r2SCANh predicts that γ-Bi2MoO6 has a volume of 14 Å³/atom. Measurements on it find a volume of 13.64 Å³/atom (diffraction).
hybrid DFT (HSE06) gives hexagonal molybdenum dinitride (MoN2) (P-6m2, hexagonal) a volume of 9 Å³/atom.